DFT results

Al2Ga3P3Sb2 [R3m] by MACE-MPA-0 (machine-learned potential) → volume 24 Å³/atom
Cu2Pd3Mg [P-3m1] by DFT-r2SCAN → volume 14 Å³/atom
InPd2AgAu [Cm] by MACE-MPA-0 (machine-learned potential) → volume 18 Å³/atom
Zn3NiY [P21/m] by DFT-PBEsol → volume 16 Å³/atom
Ti6Ge2Pt [P-62m] by DFT-r2SCAN → volume 16 Å³/atom
Ni4PdIrGe4Si2 [I4mm] by vdW-DF-cx → volume 14 Å³/atom
LaNi2SbN [Cmcm] by DFT-PBEsol → volume 16 Å³/atom
cubic ZnO2 by DFT-PBEsol → volume 10 Å³/atom
ZrIrNiAl [F-43m] by DFT-PBEsol → volume 15 Å³/atom
ThCaBr6 [Pmma] by SevenNet-0+D3(BJ) (machine-learned potential) → volume 29 Å³/atom
CoCr8 [I4/mmm] by MEAM (force field) → volume 12 Å³/atom
Al2B2PSbAs2 [P1] by DFT-PBEsol (remark: doubtful: it relaxed to a cell whose proportions differ from the given one's by over 8%) → volume 18 Å³/atom
InCd2NaS4 [I-42m] by DFT-PBEsol → volume 26 Å³/atom
Y4Po3Te [Pm-3m] by DFT-r2SCAN → volume 31 Å³/atom
PdCr3 [Pm-3n] by SevenNet-l3i5 (machine-learned potential) → volume 13 Å³/atom
Na4Rb2AsP [Pmm2] by HSE12s → volume 31 Å³/atom
TlPbCsBr6 [P312] by DFT-r2SCAN → volume 44 Å³/atom
SnCs2Br3ClI2 [Fmm2] by DFT-PBEsol → volume 37 Å³/atom
Föppl-structure LiO by SevenNet-l3i5 (machine-learned potential) → volume 8 Å³/atom [experimental value: volume = 8.37 Å³/atom (diffraction)]
Ta2NbZrGe2 [P4mm] by DFT-r2SCAN → volume 18 Å³/atom
SrMgIn3 [I-4m2] by DFT-PBEsol → volume 27 Å³/atom
Ge9C [Imm2] by DFT-r2SCAN → volume 20 Å³/atom
In2AuAg2Sb2 [P-1] by SevenNet-l3i5 (machine-learned potential) → volume 25 Å³/atom
CaSr4S5 [I4/mmm] by r²SCAN+rVV10 → volume 26 Å³/atom